{"formula": "AlSb", "sg": "P42/mnm", "case": "-1% uniaxial strain along [110]", "xc": "SCAN+rVV10", "cell volume per atom [Å³ per atom]": 30.6, "experimental value": "unstrained AlSb (F-43m): volume = 28.86 Å³/atom (diffraction)"}
{"formula": "Li2CaCl2Br2", "sg": "Cmmm", "xc": "PBEsol+D3(BJ)", "cell volume per atom [Å³ per atom]": 21.8}
{"formula": "CoWP2", "sg": "P6_3/mmc", "xc": "HSE06", "cell volume per atom [Å³ per atom]": 12.9}
{"formula": "BaLaNi2Bi2", "sg": "P-3m1", "xc": "SevenNet-l3i5 (machine-learned potential)", "cell volume per atom [Å³ per atom]": 27.1}
{"formula": "BaRhAl4Si2", "sg": "P4/mmm", "xc": "MS2", "cell volume per atom [Å³ per atom]": 18.7}
{"formula": "D03 Cu3Al", "case": "-1.5% uniaxial strain along [111]", "xc": "PBEsol", "cell volume per atom [Å³ per atom]": 11.9}
{"formula": "TiNiSi4", "sg": "P4/mmm", "case": "-1.6% biaxial strain in the (100) plane", "xc": "r2SCAN", "cell volume per atom [Å³ per atom]": 14.3}
{"formula": "ordered Cd0.75Hg0.25Te", "sg": "R3m", "xc": "PBEsol", "cell volume per atom [Å³ per atom]": 34.2}
{"formula": "BaTaNO2", "sg": "P4mm", "xc": "r2SCAN+D3(BJ)-ATM", "cell volume per atom [Å³ per atom]": 14.1}
{"formula": "magnesium metasilicate ilmenite", "case": "+1.5% uniaxial strain along [0001]", "xc": "PET-OMAD-S (machine-learned potential)", "cell volume per atom [Å³ per atom]": 8.9, "experimental value": "unstrained MgSiO3 (R-3): volume = 8.75 Å³/atom (diffraction)"}
{"formula": "scandium(III) selenide", "sg": "Pnma", "xc": "PBE0+SOC", "cell volume per atom [Å³ per atom]": 21.1}
{"formula": "RbKCaSnO4", "sg": "P2/m", "case": "+3% biaxial strain in the (001) plane", "xc": "PBEsol+D3", "cell volume per atom [Å³ per atom]": 15.6}